DFT results

With HISS, we obtain for a neutral Bi vacancy (site 2 of 2) in CsRbMg2Bi2 (space group P4mm) (48-atom cell) a largest spin moment on one atom of 0.027 μB.
Calculations on Mg3Sc4Rh (space group P4/mmm, tetragonal) with MS0 (remark: doubtful: a missing or small moment may come from starting with too little spin, or none) yield a largest spin moment on one atom of 0.000 μB.
With hybrid DFT (HSE06), we obtain for P_O in Sr2OBr2 (space group Ibam, orthorhombic) (substituted fraction x = 1/6) (remark: doubtful: differences from other cells or methods may come from unequal k-meshes, smearings or other settings) a largest spin moment on one atom of 0.635 μB.
Calculations on Be12Cd4Zn8Te23Br (space group P3m1, trigonal) with DFT (PBEsol) (remark: doubtful: the moment doesn't fit the electron count, so bands are partly filled on this k-mesh) yield a largest spin moment on one atom of 0.032 μB.
Calculations on Cd4MnS5 (space group I-4, tetragonal) with LMBJ yield a largest spin moment on one atom of 4.274 μB.
Calculations on the (11-20) surface of LaIrCoO6 (space group P312) (10.1 Å film) with hybrid DFT (HSE06) (remark: doubtful) yield a largest spin moment on one atom of 2.183 μB.
Calculations on a (010) film of CaMgO2 (about 9 Å thick, with Cu for the outermost Mg) with DFT (PBEsol) yield a largest spin moment on one atom of 0.550 μB.
Calculations on Ca14Mg4SN11 (space group P1, triclinic) with DFT (PBEsol) yield a largest spin moment on one atom of 0.048 μB.
Calculations on RbVSe2 (space group Fddd, orthorhombic) with hybrid DFT (HSE06) yield a largest spin moment on one atom of 1.867 μB.
Calculations on CoPO4 (space group Pnma) with PBEsol+SOC (remark: not the ground state) yield a largest spin moment on one atom of 2.926 μB and a largest orbital moment on one atom, in size of 0.134 μB. In the lab, it shows an ordered moment of 3.1 μB (for Co, neutron powder diffraction).
Calculations on the (100) surface of Cs2NiCl5 (space group I4mm) (18.0 Å film) with DFT (r2SCAN) yield a largest spin moment on one atom of 0.860 μB.
Calculations on the (11-20) surface of TlCrOsO6 (space group P312) (10.2 Å film) with HISS yield a largest spin moment on one atom of 1.909 μB.
With DFT (PBEsol), we obtain for a neutral Co vacancy in Sr2CoZnO2Se2 (space group Cm) (32-atom cell) a largest spin moment on one atom of 1.962 μB.
With SCAN+rVV10, we obtain for dichlorobis(hydrazine)manganese(II) (MnN4H8Cl2) (space group C2/m, monoclinic) a largest spin moment on one atom of 4.530 μB.
With TASK, we obtain for PbFCl-type NdSF a largest spin moment on one atom of 2.919 μB.
Calculations on Mo_Al (6-fold site) in C2A (Ca2Al2O5) (space group Ima2, orthorhombic) (substituted fraction x = 1/8) with hybrid DFT (HSE06) (remark: doubtful: two programs disagree under PBEsol) yield a largest spin moment on one atom of 1.810 μB.
Calculations on the (001) face of trirutile-type nickel tantalate (4.5 Å thick film) with HSEsol yield a largest spin moment on one atom of 1.753 μB.
With hybrid DFT (HSE06), we obtain for the (010) face of Ca5MnP4 (space group Cm, monoclinic) (8.1 Å thick film) (remark: not the ground state) a largest spin moment on one atom of 4.243 μB.
Calculations on the (010) surface of WVO4 (space group Pbcn) (5.5 Å film) with DFT (r2SCAN) (remark: not the ground state) yield a largest spin moment on one atom of 2.199 μB.
Calculations on the (11-20) face of BaOsF6 (space group R-3m, rhombohedral) (7.5 Å thick film) with r2SCAN+rVV10 yield a largest spin moment on one atom of 1.176 μB.
Calculations on the (100) face of Cs2ReFBr5 (space group I4mm, tetragonal) (7.5 Å thick film) with hybrid DFT (HSE06) (remark: not the ground state) yield a largest spin moment on one atom of 1.664 μB.
Calculations on Mn2Cr3AlS8 (space group R-3m, rhombohedral) with Hartree-Fock yield a largest spin moment on one atom of 4.764 μB.
Calculations on Sc3VO6 (space group R-3, rhombohedral) with AK13 yield a largest spin moment on one atom of 1.975 μB.
Calculations on a neutral In vacancy in InGa3S4 (space group R3m) (32-atom cell) with DFT (r2SCAN) yield a largest spin moment on one atom of 0.276 μB.